Simulation summary

According to LDA+U, TiHfSr₂O₆ [Pmm2] has an electron effective mass m* of 1.28 mₑ.
At the PBE level, SnPbLi₂ [P4/mmm] (+3% uniaxial strain along [110], other dimensions held) shows a uniaxial stress σ (positive in tension) of 1.744 GPa.
According to PET-MAD-S 1.6 (machine-learned potential), Ti₃Zr₃Hf₂Si₈ [Pmm2] (at 6 GPa) has an average volume per atom of 16.1 Å³ per atom.
According to SevenNet-0+D3(BJ) (machine-learned potential), Ga₈Te₃Se₃S₂ [Cm] (remark: without LO-TO splitting) has a maximum zone-center phonon frequency (no LO-TO splitting) of 282 cm^-1.
According to vdW-DF-cx, Mo₆C₅ [C2/m] (+3% uniaxial strain along [100]) has an electronic DOS in a window of about ±0.4 eV centered on the Fermi energy of 0.595 states/eV per atom.
According to PBE+D3, PbK₄CSe [R3m] has an electron effective mass m* of 1.83 mₑ.
At the HSE06@PBE level, LuAP [P6₃/mmc] shows a theoretical bandgap of 5.52 eV.
According to WC, Ga₂Sc₂Li [P4/mbm] (+2.4% biaxial strain in the (100) plane) (remark: doubtful: the k-mesh, or the interpolation on it, may be too coarse) has an electronic DOS in a window of about ±0.2 eV centered on the Fermi energy of 0.782 states/eV per atom.
At the PET-OMat-S (machine-learned potential) level, Nb₂ZrTi₃N₆ [P3m1] shows a C44 of 167.8 GPa, a VRH Poisson's ratio of 0.290, a polycrystalline P-wave velocity of 8.099 km s⁻¹, a vt (polycrystal) of 4.405 km s⁻¹ and a Debye temperature derived from elastic moduli of 668.0 K.
At the r2SCAN level, FeB-type CuLa shows an average volume per atom of 24.6 Å³ per atom.
At the r²SCAN+D3(BJ) level, rutile magnesium fluoride (-3.6% biaxial strain in the (001) plane, other dimensions held) shows a static εr of 4.9. As measured, unstrained MgF2 (P42/mnm) has a static permittivity of 5.5.
According to PBE, cubic barium titanate [Pm-3m] (at 3 GPa) (remark: doubtful) has a hole eff. mass (directional harmonic avg.) of 1.153 mₑ.
At the PBEsol level, PbCuBaO₄ [I4mm] (+0.75% biaxial strain in the (100) plane) shows a c of 12.66 Å, a theoretical density of 8.095 g cm⁻³, a ⟨dNN⟩ of 2.107 Å, a shortest Ba–neighbor distance in the first coordination shell of 2.560 Å and a longest Ba bond length in the first coordination shell of 2.807 Å.
According to Stillinger-Weber (force field), ZnHgSe₂ [R3m] has a lowest zone-center optical phonon frequency (negative if imaginary) of 56.39 cm^-1.
At the PET-OMat-S (machine-learned potential) level, Ni₅PtMn₂ [Pmmm] shows a lowest zone-center optical phonon frequency (negative if imaginary) of 120.8 cm^-1.
At the PBEsol level, an isolated sheet of PtSnSe₂S₂ shows an ionization potential of 5.42 eV.
According to optB86b-vdW, InScO₃ [R32] (+3% biaxial strain in the (0001) plane, other dimensions held) (remark: doubtful) has a hole eff. mass (directional harmonic avg.) of 1.562 mₑ.
At the PBEsol level, hexagonal Y2O2S [P-3m1] shows a hole eff. mass (directional harmonic avg.) of 0.979 mₑ.
According to rigid-ion Morse (force field), CoMgO₂ [Pmc2₁] (-2.25% biaxial strain in the (001) plane, other dimensions held) has an energy difference ΔE with respect to the unstrained lattice of 11.32 meV/atom and an average in-plane stress (σxx + σyy)/2 (tensile > 0) of -7.045 GPa.
According to PBE+U, EuGa2Se4 [Cccm] has an average volume per atom of 27.6 Å³ per atom. Experimentally, EuGa2Se4 (Fddd) has a volume of 26.18 Å³/atom (diffraction).
At the vdW-DF-cx level, Al₁₀TiNb [P312] (remark: doubtful) shows an electronic DOS in a window of about ±0.4 eV centered on the Fermi energy of 0.627 states/eV per atom.
According to PET-MAD-S 1.6 (machine-learned potential), Cu₂AgNi [I-4m2] (-2.4% uniaxial strain along [110]) has an average volume per atom of 12.6 Å³ per atom.
At the r2SCAN level, Sc3AlN4 [C2/m] (-1.6% biaxial strain in the (001) plane) shows an average volume per atom of 10.4 Å³ per atom.
According to PBE, alpha-GaPO4 [P3121] has an average volume per atom of 13.6 Å³ per atom. In experiments on it, the volume is 12.60 Å³/atom (173 K, diffraction).